compound; symmetry; system; theory; remark; volume per atom [A^3/atom]; experiment
orthorhombic Mg2Cd3S3Se2; Imm2; -0.5% axial strain in the [001] direction; GGA-PBEsol; -; 25.1; -
CoPtAl2; P21; -1.5% uniaxial strain along [100]; GGA-PBEsol; -; 13.1; -
tetragonal Nb6WPd; I4/mmm; -; HSE; -; 17.2; -
hexagonal HfPdGa; P-62m; -; GGA-PBEsol; -; 16.8; HfPdGa (P-62c): volume 16.99 Å³/atom (293 K, diffraction)
TaIrAgAl; F-43m; -; MACE-MPA-0 (machine-learned potential); -; 16.2; -
monoclinic Ag7Cu3; C2/m; under 8 GPa pressure; GGA-PBEsol; -; 14.3; -
rhombohedral Mo4C3; R-3m; -; r²SCAN+SOC; -; 11.4; -
orthorhombic Nb3Ru5Ir4; Pmmm; -; r²SCAN+rVV10; -; 14.5; -
rhombohedral Pd3Te8; R-3; -; r²SCAN; -; 25.6; -
NbRu2Al; P4/mmm; P4/mmm order with 33% unlike pairs; GGA-PBEsol; -; 14.4; NbRu2Al (Fm-3m): volume 14.43 Å³/atom (diffraction)
monoclinic C2H2N6O4; P21/c; under 4 GPa pressure; r²SCAN+D3(BJ); -; 9.3; C2H2N6O4 (P21/c) at ambient pressure: volume 11.47 Å³/atom (293 K, diffraction)
B1 yttrium mononitride; -; +0.75% axial strain in the [001] direction; r²SCAN; -; 14.7; unstrained YN (Fm-3m): volume 14.50 Å³/atom (diffraction)
trigonal Fe2Ga2Se5; P-3m1; -; BEEF-vdW; not the ground state; 23.6; -
tetragonal KGaTe2; I-42d; -; r²SCAN; -; 36.4; -
Ca4ZnO5; I4; -; GGA-PBEsol; -; 12.8; -
Li10SiP2Se12; P42mc; +0.5% uniaxial strain along [100]; PET-OMat-S (machine-learned potential); -; 22.8; -
MnPt9Au2; P4/mmm; +0.75% biaxial strain in the (100) plane; MACE-MPA-0 (machine-learned potential); -; 15.9; -
TiMo; Fd-3m; -; EAM (force field); -; 16.7; -
cubic RhIn2; Fm-3m; -; AM05; -; 20.7; -
rhombohedral NaLaTl2I6; R3; -; HSE; -; 46.6; -
rhombohedral Mn3Fe2Co2; R3m; +1% (0001) biaxial strain; GGA-PBEsol; -; 10.2; -
trigonal CuGaP2Se6; P-31c; -; r²SCAN+D3(BJ); -; 22.2; -
tetragonal Au4CuBi4; I-42m; under 6 GPa pressure; r²SCAN; -; 22.7; -
triclinic C4H5N3O2; P1; under 1 GPa pressure; HSE06+D3; -; 9.0; C4H5N3O2 (P1) at ambient pressure: volume 9.69 Å³/atom (105 K, diffraction)
trigonal MgLaNi2Ga2; P-3m1; -; MACE-MPA-0 (machine-learned potential); -; 18.3; -
hexagonal Hf5Sb4; P63/mcm; -; MACE-MPA-0 (machine-learned potential); -; 21.8; -
monoclinic MgZnSeTe; Cc; -; r²SCAN; -; 27.6; -
orthorhombic CaCuO2; Cmmm; under 8 GPa pressure; GGA-PBEsol; -; 10.9; -
orthorhombic Pb2CdSnS4; Pmm2; -; SevenNet-0 (machine-learned potential); -; 24.9; -
cubic AuPAs; P213; -; r²SCAN+SOC; -; 18.9; -
hexagonal ditungsten trinitride; -; under 3 GPa pressure; HSE06+D3(BJ); -; 10.4; -
tetragonal RhPdNi2Ga2; P4mm; -; PET-OMat-S (machine-learned potential); -; 13.6; -